formula & symmetry & experiment & method & volume [Å³/atom] \\
\hline
VFe$_{2}$S$_{4}$ & Cm, no. 8 & - & GGA-PBEsol & 13 \\
Rb$_{2}$SnBr$_{2}$Cl$_{4}$ & I4/mmm, no. 139 & - & HISS & 32 \\
perovskite SmScO$_{3}$ & - & volume = 12.70 Å³/atom (diffraction) & r²SCAN & 13 \\
Cs$_{4}$BiSbO$_{5}$ & Cm, no. 8 & - & LAK & 28 \\
Rb3AuSn4 & Pmmn & - & r2SCAN+D3(BJ) & 38 \\
TiVSn$_{2}$S$_{8}$ & P2/m, no. 10 & - & rVV10 & 21 \\
Pt6Ni2Al & C2/m & - & EAM (force field) & 14 \\
Ca$_{2}$CdSbBi & Cmc2$_{1}$, no. 36 & - & r²SCAN & 31 \\
Zr$_{3}$MnAl$_{3}$Si$_{2}$ & P$\bar{6}$2m, no. 189 & - & r²SCAN & 17 \\
MgCd$_{2}$Zn$_{3}$O$_{6}$ & P31m, no. 157 & - & r2SCAN+D3(BJ) & 13 \\
Sr2Cu2ZnO2S2 & I4/mmm & - & r²SCAN & 16 \\
LaAuGaAl$_{2}$ & Imm2, no. 44 & - & PET-OMat-S (machine-learned potential) & 21 \\